At the DFT (PBEsol) level, La6GeBi2 (Amm2) shows a volume of 31.3 Å³ per atom. According to DFT (PBEsol), Fe3CoPdNi (P3m1) has a net moment of 1.76 μB per atom. At the r2SCAN+D3(BJ) level, Cu2ZnCdGa2S6 (P1) (+1.2% biaxial strain in the (001) plane) shows a mean electron mass of 0.16 electron masses. According to SCAN+rVV10, rhombohedral Te3As4 (R-3m, rhombohedral) (-2.4% (0001) biaxial strain) has a volume of 24.5 Å³ per atom. According to r2SCAN meta-GGA, tetragonal HfTiAg (I4mm, tetragonal) has an energy of formation of -0.07 eV per atom. According to HSE06 hybrid DFT, orthorhombic Mg8SeTe7 (Fmm2, orthorhombic) (-1.5% (100) biaxial strain) has a mean electron mass of 0.21 electron masses. At the r2SCAN+rVV10 level, monoclinic La3Au2Sn4 (C2/m, monoclinic) shows a volume of 27.7 Å³ per atom. At the rev-vdW-DF2 level, anti-CdI2-type CTa2 shows a density of states within about 0.2 eV of the Fermi level of 0.238 states/eV per atom and a mean Fermi velocity of 4.612 10⁵ m/s. According to B1WC, monoclinic Rb2Na3Br5 (C2/m, monoclinic) has a computed smallest direct gap of 5.096 eV. According to r2SCAN+rVV10, Sn2NiF6 (P-3) (spins ferromagnetic) has a hole mass (harmonic mean over directions) of 2.972 m_e and a largest spin moment on one atom of 1.748 μB. According to DFT (PBEsol), Li2ZnGeS4 (Ama2) has a volume of 19.5 Å³ per atom. As measured, Li2ZnGeS4 (Pc) has a volume of 19.84 Å³/atom (296 K, diffraction). According to DFT (PBEsol), tetragonal ZrVNi2Si4 (P4mm, tetragonal) has a net moment of 0.04 μB per atom. At the r2SCAN meta-GGA level, rhombohedral Ti2IrGa3 (R-3m, rhombohedral) shows a density of 9.054 g/cm³, a mean distance to the nearest neighbour of 2.646 Å, a lattice constant a of 5.063 Å, a lattice constant c of 12.32 Å and a mean distance from the Ti site to its 16 nearest neighbours of 2.996 Å. At the HSE06 hybrid DFT level, tetragonal Mn5Fe2Pt7 (P4/mmm, tetragonal) (remark: not the ground state) shows a net moment of 2.24 μB per atom. According to optB86b-vdW+U, orthorhombic Eu2MgZnAl6 (C222, orthorhombic) (+3% (100) biaxial strain) has a net moment of 1.42 μB per atom. At the LAK level, orthorhombic Mg2PbSe2Te (Cmc21, orthorhombic) (lattice fixed to that of Mg2CdSe2Te) shows a mean electron mass of 0.61 electron masses.